First-principles data

According to MS2, PtAu in P-6m2 (+1% [0001] uniaxial strain, lateral dimensions fixed) has a DOS within ~0.2 eV of E_F of 0.502 states/eV per atom, a mean magnitude of the group velocity on the Fermi surface of 7.396 10⁵ m/s, an energy relative to the unstrained structure of 1.552 meV per atom and a uniaxial stress (tension positive) of 2.993 GPa.
As measured, MoN (P63mc) has a volume of 10.01 Å³/atom (diffraction). At the PBE level, WC-type molybdenum mononitride shows a mean atomic volume of 10.3 Å3/atom.